compound; space group; system; functional; remark; result; experimental value
Co-Pd-Ni compound CoPd2Ni; No. 25; -; PBEsol; -; volume 12.7 Å³ per atom; -
low quartz (SiO2); -; neutral Li in an interstitial position, in the silicon-rich limit, using a cell of 27 atoms; PBEsol; -; formation energy 1.29 eV; -
K-Bi compound KBi2; No. 141; substitutional Sr on the K site, doped with 25% strontium and biaxially strained by +3.6% in the (001) plane; WC; doubtful; density of states within about 0.4 eV of the Fermi level 0.450 states/eV per atom; -
Ti3Co3SiGe2; P-6; -; PBEsol; -; magnetic moment 0.00 μB per atom; -
TiO2-II; -; -; PBEsol; -; volume 10.2 Å³ per atom; TiO2 (P42/mnm): volume 10.41 Å³/atom (diffraction)
CoRu; -; (001) film, about 12 Å thick; PBEsol; -; "lattice constant a 2.557 Å; lattice constant b 9.335 Å; mean distance to the nearest neighbour 2.390 Å; height between the outermost atoms 9.890 Å"; -
tin germanide (SnGe); No. 166; -; r2SCAN; doubtful; density of states within about 0.2 eV of the Fermi level 0.030 states/eV per atom; -
MoWTe3Se; -; two-dimensional (2D) nanosheet; HSE06@PBE; doubtful; ionization energy 5.08 eV; -
CoPd; P63/mmc; -; PBEsol; -; volume 12.8 Å³ per atom; -
vacancy-ordered double perovskite SnRb2Br6(111); No. 225; d_slab = 12.3 Å; PBEsol; -; surface energy 0.06 J/m²; -
GeSi7; No. 146; substitutional In on the Ge site, substitution level 1/4; LDA; doubtful: it includes the strain energy of another functional's geometry; substitution energy 0.66 eV; -
SnCa6GeO2; No. 123; -; SevenNet-0 (machine-learned potential); -; bulk modulus 56 GPa; -